Formula  Space group  Method  Average volume per atom [Å3/atom]  measured
Co3Mo  #187  r2SCAN meta-GGA  12.1  Co3Mo (P63/mmc): volume = 11.69 Å³/atom (diffraction)